Cd4IrAuIn2 (P-6m2)
functional: PET-MAD-S 1.6 (machine-learned potential)
remark: without LO-TO splitting
top zone-centre optical mode: 172 cm^-1

SrCaTi4O10 (P1)
functional: MACE-MPA-0 (machine-learned potential)
V/N: 13.5 Å³ per atom

LaRuC2 (Cmcm), shear strain of +1.5% between the [001] and [100] directions
functional: GGA-PBEsol
calculated band gap Eg: 0.00 eV

Nb3WS6 (R3)
functional: HSE
remark: doubtful: the average over energy may be far from the value at the Fermi level itself, and can even change the other way
DOS near EF (about ±0.2 eV): 0.462 states/eV per atom

YSeCl (Pmmn)
functional: DD-r2SCANH
calculated smallest direct gap: 3.948 eV

La4Rh2Cu3Au (Cm), under biaxial strain of +2% in the (001) plane, other dimensions fixed
functional: vdW-DF-C09
calculated band gap Eg: 0.00 eV

SrGeH6 (R-3m)
functional: SOGGA
remark: without LO-TO splitting
top zone-centre optical mode: 1701 cm^-1

Sr2CdZnO2Te2 (P3m1)
functional: SCAN+rVV10
calculated smallest direct gap: 1.725 eV

Co2Cu5Ni5 (C2/m)
functional: PET-OMat-S (machine-learned potential)
V/N: 11.2 Å³ per atom

HfSe (P6_3/mmc)
functional: r²SCAN
compression modulus: 136 GPa

gray tin (Sn), shear strain of +4.5% between the [001] and [110] directions
functional: HSE12s
calculated band gap Eg: 0.00 eV
lab value: unstrained Sn (α, Fd-3m): band gap 0.0 eV (0 K)

VRuPdSi3 (Pmm2), lattice parameters set to VRuCoSi3 values
functional: r2SCAN+rVV10
calculated band gap Eg: 0.00 eV

CoNi4Ru3 (Cmm2)
functional: PET-OMat-S (machine-learned potential)
remark: without LO-TO splitting
top zone-centre optical mode: 270 cm^-1

Hg3Zn5S6Te2 (P3m1), +0.5% axial strain in the [0001] direction
functional: r²SCAN
energy difference ΔE with respect to the unstrained lattice: 0.177 meV per atom
axial stress under uniaxial loading (tensile positive): 0.466 GPa

Yb2NiPdSb2 (P-4m2)
functional: GGA-PBEsol
remark: doubtful: the cells may be in different spin or electronic states, so their differences needn't come from the stated change
G_Hill: 40.18 GPa
E_VRH: 104.4 GPa
elastic modulus C11: 135.9 GPa
elastic modulus C12: 65.17 GPa
elastic modulus C13: 56.84 GPa
elastic modulus C33: 147.2 GPa

ZrTi2GeO8 (Cm)
functional: GLLB-SC
average electron effective mass: 1.54 m_e

Sr2BiSbO4BrCl (Pm), under an applied pressure of 2 GPa
functional: HSE
distance from chlorine to the furthest atom in its first coordination sphere: 3.071 Å
relative volume change: -4.748 %

RbMg4Bi3 (P4/mmm)
functional: MN12-L
hole effective mass mh* harmonically averaged over directions: 0.518 m_e

L10 TiRh, -1.5% axial strain in the [001] direction
functional: GGA-PBEsol
V/N: 14.4 Å³ per atom
lab value: unstrained TiRh (P4/mmm): volume 14.95 Å³/atom (diffraction)

rhombohedral Zn2GeO4, under uniaxial strain of -3% in the [0001] direction, other dimensions fixed
functional: r²SCAN
calculated band gap Eg: 2.81 eV
lab value: unstrained Zn2GeO4 (R-3): band gap 4.68 eV

CaSbO3 (R-3)
functional: HLE17
calculated band gap Eg: 1.97 eV

Ni7Ir (P4/mmm)
functional: PBEsol+DMFT
long-time d-shell moment in the paramagnet (maximum over sites): 0.504 μB
max. instantaneous d moment: 1.054 μB
quasiparticle mass renormalisation: 2.017

Pt2NiZn (Pmmm), collinear AFM, moments changing sign from one (010) plane to the next
functional: r²SCAN
net magnetization: 0.00 μB per atom

LaSiO (R-3m)
functional: MS1
average electron effective mass: 0.36 m_e

Sr2NaO2I (R-3m)
functional: r²SCAN
formation enthalpy: -2.28 eV atom⁻¹

Sc2AlNbO7 (C2/m), C2/m atomic arrangement with 0% mixed pairs
functional: r²SCAN
formation enthalpy: -3.36 eV atom⁻¹

Mg2Zn5S5Se2 (R3m)
functional: SG4
hole effective mass mh* harmonically averaged over directions: 0.408 m_e

VW3C2N2 (P3m1)
functional: GGA-PBEsol
V/N: 9.8 Å³ per atom

Pt4In3Al (I4/mmm)
functional: optPBE-vdW
formation enthalpy: -0.45 eV atom⁻¹

Y3Co2Zn4 (P-6)
functional: r2SCAN+rVV10
calculated band gap Eg: 0.00 eV

Zr6AgAu (Pm-3), lattice parameters set to Ti6AgAu values
functional: SG4
DOS near EF (about ±0.2 eV): 1.028 states/eV per atom

NbMn2Fe (P4/mmm), lattice parameters set to NbRu2Fe values
functional: MS1
net magnetization: 1.81 μB per atom